Simulation summary

- α-Si₃N₄, S dopant on a N site (site 2 of 4), site fraction 1/16: GGA-PBE unit-cell parameter a 8.045 Å, c lattice constant 5.636 Å, mean dopant–neighbour distance over the 3 closest atoms 2.116 Å, change in average atomic volume 4.669 %
- ordered InAs₀.₅Sb₀.₅ (space group R3̄m, no. 166): GGA-PBE unit-cell parameter a 4.125 Å, c lattice constant 21.49 Å
- ZnO (space group P42/mnm): GGA-PBEsol unit-cell parameter a 5.513 Å, c lattice constant 3.245 Å
- ZrSSe (space group P3m1): PBE+D3(BJ) unit-cell parameter a 3.686 Å, c lattice constant 5.885 Å
- ordered Hf₀.₅Zr₀.₅N (space group P4/mmm, no. 123), vanadium dopant on a Hf site, site fraction 1/8: GGA-PBEsol unit-cell parameter a 3.185 Å, c lattice constant 4.505 Å, mean dopant–neighbour distance over the 6 closest atoms 2.252 Å, change in average atomic volume -1.172 %
- MgBe₄SSe₄ (space group Imm2, no. 44), Sb dopant on a S site, site fraction 1/5: r2SCAN meta-GGA unit-cell parameter a 3.716 Å, cell length b 3.692 Å, c lattice constant 27.04 Å, mean dopant–neighbour distance over the 4 closest atoms 2.560 Å, change in average atomic volume 1.820 %
- ordered Hf₀.₇₅Zr₀.₂₅C (space group Pmmm, no. 47): r2SCAN meta-GGA unit-cell parameter a 3.294 Å, cell length b 4.658 Å, c lattice constant 6.588 Å
- Ge3Si3N8 (space group P-6): r2SCAN meta-GGA unit-cell parameter a 7.823 Å, c lattice constant 2.990 Å
- ordered InP₀.₂₅As₀.₇₅ (space group Pmm2, no. 25): GGA-PBEsol unit-cell parameter a 4.264 Å, cell length b 8.536 Å, c lattice constant 6.044 Å
- ordered Ga₀.₂Al₀.₈N (space group R3m, no. 160), O dopant on a N site (site 1 of 5), doped with 5% oxygen: GGA-PBEsol unit-cell parameter a 3.114 Å, c lattice constant 38.22 Å, mean dopant–neighbour distance over the 4 closest atoms 1.987 Å, change in average atomic volume 0.336 %
- ordered Sn₀.₅Ge₀.₂₅Si₀.₂₅ (space group P3m1, no. 156), Ga dopant on a Si site (next to 1 Si and 3 Sn), doped with 25% gallium: GGA-PBEsol unit-cell parameter a 4.236 Å, c lattice constant 14.32 Å, mean dopant–neighbour distance over the 4 closest atoms 2.590 Å, change in average atomic volume 0.610 %
- MnBiSbTe₄, Sn dopant on a Sb site in a sheet, site fraction 1/4: GGA-PBEsol unit-cell parameter a 4.207 Å, thickness between the outermost atoms 10.71 Å, mean dopant–neighbour distance over the 6 closest atoms 3.086 Å, relative variation of the area per atom -0.824 %
- Ag₆InSn (space group P4/mmm, no. 123): GGA-PBE unit-cell parameter a 4.245 Å, c lattice constant 8.527 Å
- WSSe (space group P3m1), P substituting for S (site 1 of 4), 1 in 16: PBE+D3(BJ) unit-cell parameter a 3.221 Å, c lattice constant 24.71 Å, mean dopant–neighbour distance over the 3 closest atoms 2.430 Å, change in average atomic volume -0.432 %
- ZnGeAs₂ (space group R3m, no. 160): GGA-PBEsol unit-cell parameter a 4.013 Å, c lattice constant 19.43 Å, density 5.291 g cm⁻³, mean nearest-neighbour distance 2.416 Å, separation of the closest pair of atoms 2.380 Å [experimental value: ZnGeAs2 (chalcopyrite, I-42d): density 5.32 g/cm³]
- ordered InTe₀.₂₅Se₀.₅S₀.₂₅ (space group P3m1, no. 156), Bi dopant on a Te site, site fraction 1/4: PBE+D3(BJ) unit-cell parameter a 4.034 Å, c lattice constant 17.12 Å, mean dopant–neighbour distance over the 3 closest atoms 2.930 Å, change in average atomic volume -0.609 %
- SnGeSiN4 (space group Pm), Ga substituting for Sn (site 1 of 2), 1 in 4: GGA-PBE unit-cell parameter a 7.964 Å, cell length b 3.123 Å, c lattice constant 8.234 Å, mean dopant–neighbour distance over the 4 closest atoms 1.924 Å, change in average atomic volume -1.740 %
- FeCo₃ (space group P6̄m2, no. 187), Pt dopant on a Fe site, site fraction 1/9: GGA-PBEsol unit-cell parameter a 2.471 Å, c lattice constant 8.078 Å, mean dopant–neighbour distance over the 12 closest atoms 2.525 Å, change in average atomic volume 1.540 %
- Y₃Sc₄N₇ (space group C2/m, no. 12), O dopant on a N site (next to 3 Sc and 3 Y), doped with 14.3% oxygen: r2SCAN meta-GGA unit-cell parameter a 14.43 Å, cell length b 3.294 Å, c lattice constant 8.094 Å, mean dopant–neighbour distance over the 6 closest atoms 2.377 Å, change in average atomic volume -0.927 %
- Cd₂PCl (space group P3m1, no. 156), Bi dopant on a Cd site (3-fold site), doped with 8.33% bismuth: PBE+D3(BJ) unit-cell parameter a 4.288 Å, c lattice constant 7.124 Å, mean dopant–neighbour distance over the 3 closest atoms 2.658 Å, change in average atomic volume 2.639 %
- ordered Ge₀.₁Si₀.₉ (space group R3m, no. 160), P dopant on a Si site (site 9 of 9), doped with 11.1% phosphorus: GGA-PBEsol unit-cell parameter a 3.892 Å, c lattice constant 45.97 Å, mean dopant–neighbour distance over the 4 closest atoms 2.335 Å, change in average atomic volume -0.993 %
- ordered Si₀.₅Ge₀.₂₅Sn₀.₂₅ (space group P3m1, no. 156), S dopant on a Ge site, site fraction 1/9: GGA-PBEsol unit-cell parameter a 3.968 Å, c lattice constant 6.896 Å, mean dopant–neighbour distance over the 4 closest atoms 2.619 Å, change in average atomic volume -1.583 %
- ordered NiGe₀.₅Si₀.₅ (space group P2₁/m, no. 11): GGA-PBE unit-cell parameter a 5.296 Å, cell length b 3.398 Å, c lattice constant 5.769 Å, density 6.976 g cm⁻³, mean nearest-neighbour distance 2.318 Å, β (conventional cell) 90.08 deg
- LaRu2As2 (space group I4/mmm): GGA-PBEsol unit-cell parameter a 4.171 Å, c lattice constant 10.51 Å, density 8.917 g cm⁻³, mean nearest-neighbour distance 2.589 Å, separation of the closest pair of atoms 2.420 Å [experimental value: a = 4.182, c = 10.59 Å (295 K, powder X-ray diffraction)]